| compound | space group | case | theory | result | observed |
|---|---|---|---|---|---|
| hexagonal WAs | P6_3mc, No. 186 | - | PBE | average DOS within approximately ±0.2 eV of the Fermi level 0.991 states/eV per atom; avg. Fermi velocity vF 3.351 10⁵ m/s | - |
| tungsten(IV) sulfide | - | free-standing 2D crystal, uniaxial Δa/a0 = +3%, with a the shortest lattice vector | GFN1-xTB (tight binding) | average DOS within approximately ±0.2 eV of the Fermi level 0.309 states/eV per atom; ΔE vs. the undeformed cell 6.173 meV atom⁻¹; σ2D (uniaxial, tensile positive) 1.981 N/m | - |
| tetragonal CrWN | P4/nmm, No. 129 | - | PBEsol | average DOS within approximately ±0.2 eV of the Fermi level 0.531 states/eV per atom | - |
| rutile chromium(IV) oxide | P4_2/mnm, No. 136 | - | PBEsol | average DOS within approximately ±0.2 eV of the Fermi level 0.255 states/eV per atom; degree of spin polarisation around EF 99.99 %; largest local magnetic moment (spin contribution) 2.064 μ_B | - |
| NiPt | R-3m | on the lattice of IrPt | PBE | average DOS within approximately ±0.2 eV of the Fermi level 1.583 states/eV per atom; avg. Fermi velocity vF 3.113 10⁵ m/s; degree of spin polarisation around EF -71.41 %; largest local magnetic moment (spin contribution) 0.849 μ_B | unstrained Ni0.5Pt0.5 (alloy, Fm-3m): ordered moment = 0.28 μB (for Ni, magnetic diffuse neutron scattering) |
| CaCu5-type LaCo5 | P6/mmm | at 12 GPa | LDA | average DOS within approximately ±0.2 eV of the Fermi level 1.413 states/eV per atom; degree of spin polarisation around EF -78.11 %; largest local magnetic moment (spin contribution) 1.417 μ_B | LaCo5 (P6/mmm) at ambient pressure: ordered moment = 1.6 μB (for Co, 293 K, time-of-flight neutron powder diffraction) |
| orthorhombic MoNbC2 | Pmm2, No. 25 | - | SCAN | average DOS within approximately ±0.2 eV of the Fermi level 0.620 states/eV per atom; avg. Fermi velocity vF 3.674 10⁵ m/s | - |
| rock-salt germanium carbide | - | - | LDA+SOC | average DOS within approximately ±0.2 eV of the Fermi level 0.451 states/eV per atom; avg. Fermi velocity vF 7.079 10⁵ m/s | - |
| tetragonal ReYSi | P4/nmm, No. 129 | using the YMnSi cell parameters | RPBE | average DOS within approximately ±0.2 eV of the Fermi level 0.787 states/eV per atom | - |
| tetragonal ordered Ta0.5Nb0.5Co3 | P4/mmm, No. 123 | uniaxial strain ε = +2% along [100] | LDA | average DOS within approximately ±0.2 eV of the Fermi level 1.033 states/eV per atom; ΔE vs. the undeformed cell 4.000 meV atom⁻¹; uniaxial stress (tension positive) 5.109 GPa | - |
| rhombohedral ordered Sn0.25Ge0.75 | R3m, No. 160 | uniaxial strain ε = -2% along [0001] | PBEsol | average DOS within approximately ±0.2 eV of the Fermi level 0.067 states/eV per atom; ΔE vs. the undeformed cell 3.693 meV atom⁻¹; uniaxial stress (tension positive) -2.226 GPa | - |
| TiZr2TaSi4 | Pmm2 | - | LDA (VWN) | average DOS within approximately ±0.2 eV of the Fermi level 0.539 states/eV per atom | - |